Computed values

Task: estimate the PBEsol+SOC result for CoRh$_{2}$Pt (space group I-4m2, No. 119) (fixed RuRh$_{2}$Pt cell).
Answer: magnetic moment per atom 0.6 Bohr magnetons per atom

Task: estimate the HSE06 hybrid DFT result for Ni2Cl5F3 (space group Cm) (on the lattice of Pd2Cl5F3).
Answer: magnetic moment per atom 0.2 Bohr magnetons per atom

Task: estimate the DFT (PBEsol) result for Fe$_{7}$Ga (space group I4/mmm, No. 139) ((110)-plane biaxial strain: +3%, cell clamped out of plane).
Answer: magnetic moment per atom 2.0 Bohr magnetons per atom

Task: estimate the DFT (PBEsol) result for LaCo$_{3}$Pd$_{2}$ (space group Cmmm, No. 65) (ε = -3% along [010], all other strain components zero).
Answer: magnetic moment per atom 0.8 Bohr magnetons per atom

Q: What does r2SCAN meta-GGA give for Fe$_{4}$Ir (space group I4/m, No. 87) (ε_[110] = +1%, uniaxial)?
A: The magnetic moment per atom is 2.4 Bohr magnetons per atom.

Q: What does HISS give for LiMnCl$_{6}$ (space group C2/m, No. 12)?
A: The magnetic moment per atom is 0.2 Bohr magnetons per atom.

Task: estimate the PBE0-1/3 result for Rb$_{2}$VCl$_{3}$F (space group Immm, No. 71) (remark: not the ground state).
Answer: magnetic moment per atom 0.4 Bohr magnetons per atom

Q: What does optB86b-vdW+SOC give for Ni$_{2}$AuAg$_{3}$ (space group P4/mmm, No. 123)?
A: The magnetic moment per atom is 0.1 Bohr magnetons per atom.

Task: estimate the HSEsol result for NiAu (space group P4/nmm, No. 129) (P = 8 GPa) (remark: doubtful: the cells may be in different spin or electronic states, so their differences needn't come from the stated change).
Answer: magnetic moment per atom 0.4 Bohr magnetons per atom

Q: What does LAK give for Heusler FeCo$_{2}$Ge (space group Fm-3m, No. 225) (ε_[111] = +1.6%, uniaxial)?
A: The magnetic moment per atom is 1.5 Bohr magnetons per atom.
As measured, unstrained FeCo2Ge (full-Heusler, Fm-3m) has a saturation moment per atom of 1.385 μB.

Q: What does HSE06 hybrid DFT give for CuAg$_{2}$Ni$_{3}$O$_{6}$ (space group C2/m, No. 12)?
A: The magnetic moment per atom is 0.2 Bohr magnetons per atom.

Q: What does M11 give for Mg$_{2}$MnHgTe$_{4}$ (space group P3m1, No. 156) (fixed Mg$_{2}$CdHgTe$_{4}$ cell)?
A: The magnetic moment per atom is 0.6 Bohr magnetons per atom.

Task: estimate the HSEsol result for Pt8NiPd (space group P4/m) (-1.6% biaxial strain in the (001) plane).
Answer: magnetic moment per atom 0.5 Bohr magnetons per atom

Task: estimate the HSEsol result for VAu$_{5}$ (space group P2/m, No. 10) (+1.5% (001) biaxial strain).
Answer: magnetic moment per atom 0.0 Bohr magnetons per atom

Q: What does r2SCAN meta-GGA give for MnGaAl$_{2}$ (space group I4/mmm, No. 139)?
A: The magnetic moment per atom is 0.6 Bohr magnetons per atom.

Q: What does PBEsol+SOC give for Pb$_{2}$MnO$_{2}$Cl$_{2}$ (space group I4/mmm, No. 139)?
A: The magnetic moment per atom is 0.7 Bohr magnetons per atom.

Q: What does MGGAC give for Ge$_{2}$MnTe$_{4}$ (space group C2/m, No. 12)?
A: The magnetic moment per atom is 0.5 Bohr magnetons per atom.

Task: estimate the PBEsol+SOC result for Rb$_{2}$V$_{2}$Br$_{5}$Cl (space group Amm2, No. 38) (remark: not the ground state).
Answer: magnetic moment per atom 0.6 Bohr magnetons per atom

Q: What does TPSS give for Co2AlSi (space group Fm-3m) (+1.6% biaxial strain in the (110) plane)?
A: The magnetic moment per atom is 0.3 Bohr magnetons per atom.

Task: estimate the r2SCAN meta-GGA result for CoPd (space group P4/mmm, No. 123).
Answer: magnetic moment per atom 1.2 Bohr magnetons per atom
In the lab, CoPd (Fm-3m) shows a saturation moment per atom of 1.16 μB (extrapolated to 0 K and infinite field, magnetic induction).

Q: What does r2SCAN meta-GGA give for MnFe$_{2}$Co$_{3}$ (space group P4/mmm, No. 123)?
A: The magnetic moment per atom is 2.3 Bohr magnetons per atom.

Q: What does rev-vdW-DF2 give for Cu2Sb-type MnAlGe (space group P4/nmm) (-1% biaxial strain in the (110) plane)?
A: The magnetic moment per atom is 0.6 Bohr magnetons per atom.
In the lab, unstrained MnAlGe (Cu2Sb type, P4/nmm) shows a saturation moment per atom of 0.567 μB.

Task: estimate the LDA+SOC result for Fe3Ge (space group Pm-3m) (+1.6% biaxial strain in the (001) plane).
Answer: magnetic moment per atom 1.6 Bohr magnetons per atom
Experiment gives unstrained Fe3Ge (cubic, Pm-3m) a saturation moment per atom of 1.65 μB.

Q: What does DFT-LDA give for GdIr$_{3}$Pt$_{2}$ (space group P6/mmm, No. 191)?
A: The magnetic moment per atom is 1.1 Bohr magnetons per atom.